LDA run on YSc2InN4 (#123) finished: arithmetic mean of the Voigt and Reuss shear moduli = 130.8 GPa, aggregate Young's modulus Y (VRH) = 322.9 GPa, C11 = 381.7 GPa, C12 = 93.30 GPa, C13 = 123.2 GPa, C33 = 379.7 GPa
MACE-MPA-0 (machine-learned potential) run on WFeCo3Cu3 (#115) finished: arithmetic mean of the Voigt and Reuss shear moduli = 82.45 GPa, aggregate Young's modulus Y (VRH) = 214.7 GPa, C11 = 249.6 GPa, C12 = 153.2 GPa, C13 = 145.9 GPa, C33 = 238.8 GPa
PET-OMat-S (machine-learned potential) run on LuFe2B2C (#139) finished: arithmetic mean of the Voigt and Reuss shear moduli = 83.18 GPa, aggregate Young's modulus Y (VRH) = 215.6 GPa, C11 = 268.1 GPa, C12 = 160.7 GPa, C13 = 86.77 GPa, C33 = 380.9 GPa
PBE run on Ge5HfN8 (#6) finished: arithmetic mean of the Voigt and Reuss shear moduli = 53.91 GPa, aggregate Young's modulus Y (VRH) = 144.6 GPa
PBEsol run on Au3Pd (#221), on the lattice of Au3Cu finished: arithmetic mean of the Voigt and Reuss shear moduli = 41.01 GPa, aggregate Young's modulus Y (VRH) = 115.9 GPa, C11 = 252.6 GPa, C12 = 208.8 GPa, C44 = 62.32 GPa, ν_H = 0.413
r2SCAN+D3(BJ) run on InGa2Al3N6 (#157) finished: arithmetic mean of the Voigt and Reuss shear moduli = 108.2 GPa, aggregate Young's modulus Y (VRH) = 274.4 GPa, C11 = 353.1 GPa, C12 = 134.8 GPa, C13 = 104.1 GPa
MACE-MPA-0+D3(BJ) (machine-learned potential) run on Al2TeO6 (#113) finished: arithmetic mean of the Voigt and Reuss shear moduli = 97.95 GPa, aggregate Young's modulus Y (VRH) = 252.2 GPa, ΔE vs. P42/mnm order = 189.3 meV/atom
EAM (force field) run on copper finished: arithmetic mean of the Voigt and Reuss shear moduli = 47.98 GPa, aggregate Young's modulus Y (VRH) = 129.0 GPa, C11 = 170.0 GPa, C12 = 121.8 GPa, C44 = 75.83 GPa, ν_H = 0.344 [measured: shear modulus = 45.5 GPa (polycrystal, 293 K), Young's modulus = 117 GPa (hard temper), C11 = 168 GPa (fcc, single crystal), C12 = 121.4 GPa (fcc), C44 = 75.4 GPa (cubic, single crystal, 298 K), Poisson's ratio = 0.34 (polycrystal, 295 K)]
CHGNet 0.3.0 (machine-learned potential) run on WNbO4 (#47) (remark: doubtful: it relaxed to a cell whose proportions differ from the given one's by over 8%) finished: arithmetic mean of the Voigt and Reuss shear moduli = 36.01 GPa, aggregate Young's modulus Y (VRH) = 100.9 GPa, ν_H = 0.401, longitudinal sound velocity v_l (polycrystalline) = 5.363 km/s, transverse elastic wave velocity in the polycrystal = 2.183 km/s, Debye characteristic temperature from elastic data = 317.2 K
LDA run on WMoS2Te2 (P-6m2) (remark: doubtful) finished: arithmetic mean of the Voigt and Reuss shear moduli = 42.27 GPa, aggregate Young's modulus Y (VRH) = 100.5 GPa, C11 = 198.4 GPa, C12 = 44.81 GPa, C13 = 12.65 GPa, C33 = 53.16 GPa
PBEsol run on vacancy-ordered double perovskite cesium platinum iodide finished: arithmetic mean of the Voigt and Reuss shear moduli = 6.03 GPa, aggregate Young's modulus Y (VRH) = 15.31 GPa, C11 = 16.38 GPa, C12 = 8.36 GPa, C44 = 7.93 GPa
GFN1-xTB (tight binding) run on Al5P4As (Imm2) finished: arithmetic mean of the Voigt and Reuss shear moduli = 36.37 GPa, aggregate Young's modulus Y (VRH) = 92.87 GPa
PET-MAD-S 1.6 (machine-learned potential) run on ScInN2 (#123) finished: arithmetic mean of the Voigt and Reuss shear moduli = 125.4 GPa, aggregate Young's modulus Y (VRH) = 310.0 GPa, C11 = 391.4 GPa, C12 = 76.33 GPa, C13 = 125.5 GPa, C33 = 324.9 GPa
MACE-MPA-0 (machine-learned potential) run on YCuS2O8 (#38) (remark: doubtful: it relaxed to a cell whose proportions differ from the given one's by over 8%) finished: arithmetic mean of the Voigt and Reuss shear moduli = 14.63 GPa, aggregate Young's modulus Y (VRH) = 38.73 GPa, ν_H = 0.324, longitudinal sound velocity v_l (polycrystalline) = 4.207 km/s, transverse elastic wave velocity in the polycrystal = 2.148 km/s, Debye characteristic temperature from elastic data = 290.3 K
SevenNet-l3i5 (machine-learned potential) run on AgTa3O8 (#59) finished: arithmetic mean of the Voigt and Reuss shear moduli = 18.67 GPa, aggregate Young's modulus Y (VRH) = 51.35 GPa, ν_H = 0.375, longitudinal sound velocity v_l (polycrystalline) = 3.563 km/s, transverse elastic wave velocity in the polycrystal = 1.594 km/s, Debye characteristic temperature from elastic data = 218.7 K
PET-OMat-S (machine-learned potential) run on Sn2CSi5 (Cmm2) finished: arithmetic mean of the Voigt and Reuss shear moduli = 43.48 GPa, aggregate Young's modulus Y (VRH) = 110.7 GPa